Calculated properties

Tersoff (force field) gives SiGe in C2/m a volume of 21.3 Å³/atom.
DFT (PBE) predicts that WNb2C3 in P-3m1, #164 (at 5 GPa) has a volume of 10.8 Å³/atom.
DFT (PBE) predicts that Zr3Co2Ni2Si5 in Pmm2, #25 has a volume of 15.7 Å³/atom.
CHGNet 0.3.0 (machine-learned potential) predicts that SiPbN2F2 in Cmmm, #65 (at 2.5 GPa) has a volume of 12.1 Å³/atom.
SevenNet-0 (machine-learned potential) predicts that ScBAs2 in Amm2, #38 has a volume of 18.2 Å³/atom.
DFT (r2SCAN) predicts that WMo2GeSi5 in Cm, #8 ([010] axis strained uniaxially by -1.2%) has a volume of 13.6 Å³/atom.
PET-MAD-S 1.6+D3(BJ) (machine-learned potential) predicts that GeC7 in P-43m (+1% biaxial strain in the (001) plane) has a volume of 7.2 Å³/atom.
MACE-MPA-0 (machine-learned potential) gives MoAs (molybdenum monoarsenide) in I4_1md, #109 a volume of 15.9 Å³/atom.
DFT (PBEsol) predicts that HfZrNb2Si4 in Pmmm, #47 has a volume of 16.3 Å³/atom.
PBE+D3(BJ) gives S (elemental sulfur) in P3_121, #152 (remark: doubtful) a volume of 23.8 Å³/atom. Experimentally, S (Fddd) has a volume of 25.78 Å³/atom (diffraction).
DFT (PBEsol) predicts that MgCu6Zn in P4/mmm has a volume of 12.3 Å³/atom.
DFT (r2SCAN) gives ordered Cu2Sb0.25As0.75 in Amm2, #38 (-0.5% isotropic strain within the (010) plane) a volume of 14.5 Å³/atom.
EAM (force field) gives Fe7Co4Ni3 in Pm a volume of 11.4 Å³/atom.
DFT (r2SCAN) predicts that sylvanite AuAgTe4 ([010] axis strained uniaxially by +1.5%) has a volume of 29.7 Å³/atom. As measured, unstrained AuAgTe4 (P2/c) has a volume of 27.76 Å³/atom (diffraction).
DFT (PBE) gives YbZnS2 in R-3m a volume of 19.4 Å³/atom.
PET-OMat-S (machine-learned potential) predicts that Ti5CN4 in C2/m, #12 has a volume of 9.7 Å³/atom.